Simulation summary

Within r2SCAN+rVV10, CeCs2I6 (Fm-3m) is found to have a band centre from the valence band top (filled shells, I 5p) of -1.28 eV. S3Sc2 (R-3) was studied in r2SCAN, where its elastic constant (C15) equals 0.9 GPa. Br6NaPbY (P-31c) was studied in r2SCAN+rVV10, where its energy above hull equals 21 meV/atom, its cohesive energy equals 3.62 eV/atom, its density equals 4.51 g/cm³ and its formation energy with spin-orbit coupling equals -1.642 eV/atom. Ni2P3O10 (P21/m) was studied in r2SCAN+U, where its volume equals 11.3 Å³/atom. Within r2SCAN+U+rVV10, MnVBr4 (P2/m) is found to have an electrons per atom (filled shells, Mn 3d) of 5.2, a band centre from the valence band top (filled shells, Mn 3d) of -4.04 eV, an electrons per atom (filled shells, V 3d) of 3.7, a band centre from the valence band top (filled shells, V 3d) of -0.84 eV, an electrons per atom (filled shells, Br 4p) of 5.5 and a band centre from the valence band top (filled shells, Br 4p) of -3.16 eV. Within r2SCAN, TiAl3-type InPd3 (I4/mmm) (remark: metallic, and in good metals electrons carry most of the heat) is found to have an electronic thermal conductivity by Wiedemann Franz at 300 K of 170 W/(m K), a bulk over shear modulus of 3.34, a longitudinal sound speed of 4.47 km/s, a transverse sound speed of 2.07 km/s, a mean sound speed of 2.33 km/s, a Debye temperature of 275 K and a minimum lattice thermal conductivity of 0.75 W/(m K). Within r2SCAN, IrKO6Sr3 (R-3c) is found to have a sizes of spin moments (with spin-orbit coupling, Ir) of 0.63 μB. AuPdSr6 (R-3) was studied in r2SCAN, where its elastic constant (C15) equals -0.4 GPa. KLiSe2 (I-42d) was studied in r2SCAN+rVV10, where its reflectance (450 nm) equals 11 %, its reflectance (550 nm) equals 8 %, its reflectance (633 nm) equals 53 % and its reflectance (650 nm) equals 56 %. Within r2SCAN+rVV10, C18H12N2O4Zn (P-1) is found to have an elastic constant (C11) of 15.9 GPa, an elastic constant (C12) of 15.8 GPa, an elastic constant (C13) of 22.2 GPa, an elastic constant (C22) of 53.3 GPa, an elastic constant (C23) of 16.2 GPa and an elastic constant (C33) of 47.2 GPa. As3La2Ni4Pd (P-4m2) was studied in r2SCAN, where its electrons per atom (filled shells, La 5d) equals 2.3, its band centre from the Fermi level (filled shells, La 5d) equals -2.90 eV, its electrons per atom (filled shells, La 4f) equals 0.2, its band centre from the Fermi level (filled shells, La 4f) equals -1.97 eV, its electrons per atom (filled shells, Ni 3d) equals 8.9 and its band centre from the Fermi level (filled shells, Ni 3d) equals -1.79 eV. AsRh4Sb3 (Pm) was studied in r2SCAN, where its reflectance (450 nm) equals 46 %, its reflectance (550 nm) equals 50 %, its reflectance (633 nm) equals 52 % and its reflectance (650 nm) equals 51 %. BiK3O3 (I-43m) was studied in r2SCAN + SOC, where its valence spin splitting equals 0.00 meV and its conduction spin splitting equals 0.00 meV. Eu3IrO7 (Cmcm) was studied in r2SCAN, where its site moments (Ir) equals -0.90 μB. AuNiRhTi (Pmmm) was studied in r2SCAN, where its mean interband ε2 from 800 to 2500 nm equals 31. Within r2SCAN, As2TiZr3 (Immm) is found to have a volume of 18.8 Å³/atom. Within r2SCAN+rVV10, K3PrTm2Te6 (C2/m) (remark: 4f levels left out) is found to have a calculated least direct gap of 2.18 eV, a calculated band gap with spin-orbit coupling of 1.26 eV and a calculated least direct gap with spin-orbit coupling of 2.04 eV. O6V2Zn (P-31m) was studied in HSE06, where its calculated least direct gap equals 2.87 eV and its calculated band gap with spin-orbit coupling equals 2.74 eV. Experimentally, O6V2Zn (C2/m) has a smallest direct gap of 2.6 eV (powder, diffuse reflectance) and a band gap of 2.09 eV (powder, diffuse reflectance). NaY(SeO3)2 (Pna21) was studied in r2SCAN, where its gap slope with pressure equals -17.0 meV/GPa, its calculated gap slope with log volume equals 0.65 eV, its calculated least direct gap slope with log volume equals 0.68 eV and its hydrostatic bulk modulus equals 38.1 GPa. Within r2SCAN+rVV10, As2GeTe3Y6 (C2/m) is found to have a states at Fermi level with spin-orbit coupling of 0.33 per eV per atom. Within r2SCAN shifted to the HSE06 gap, Ag2FeGeS4 (I-4) is found to have a calculated onset above band gap of 0.03 eV, an onset of direct absorption at 10 per μm of 2.67 eV, a direct absorption at 589 nm of 0.00 per μm and an efficiency of an ideal solar cell 0.5 μm thick by direct absorption of 18.0 %. Within r2SCAN, SrPdZn2 (Cmcm) is found to have an elastic constant (C44) of 16.5 GPa, an elastic constant (C55) of 19.8 GPa and an elastic constant (C66) of 17.7 GPa. Cr2CuO8Sr (P-1) was studied in r2SCAN, where its mean electron mass equals 12.00 m_e. Al3Sr2Zn (Cm) was studied in r2SCAN, where its nearest neighbours (Zn–Al) equals 2.72 Å, its nearest neighbours (Al–Al) equals 2.76 Å, its nearest neighbours (Sr–Al) equals 3.23 Å and its nearest neighbours (Sr–Zn) equals 3.25 Å. Ba2IrO6Pa (Fm-3m) was studied in r2SCAN, where its calculated band gap equals 1.70 eV. O9TlU3 (Cmmm) was studied in r2SCAN+U, where its energy of formation equals -2.98 eV/atom. BaIrCuGa (R3m) was studied in r2SCAN, where its colour CIELAB (L*) equals 77, its colour CIELAB (a*) equals 1, its colour CIELAB (b*) equals 2 and its colour CIELAB (C*) equals 2. Within r2SCAN, Ba2BrH2IO2 (P3m1) is found to have a mean electron mass of 0.42 m_e. Within HSE06, BiCuIrO6 (Pc) is found to have a calculated least direct gap of 1.30 eV. CGaTaV (P-6m2) was studied in r2SCAN, where its field gradient Vzz (Ta) equals 12.5 ×10²¹ V/m², its field gradient's asymmetry (Ta) equals 0.01, its quadrupole coupling size (Ta) equals 961 MHz, its highest NQR line (Ta) equals 206 MHz, its field gradient Vzz (V) equals 0.87 ×10²¹ V/m² and its field gradient's asymmetry (V) equals 0.01. Within HSE06, Ba2MnTaS6 (Fm-3m) is found to have a calculated band gap of 0.00 eV. Within r2SCAN, Ti8ZnC4 (C2/m) is found to have an energy of formation of -0.70 eV/atom.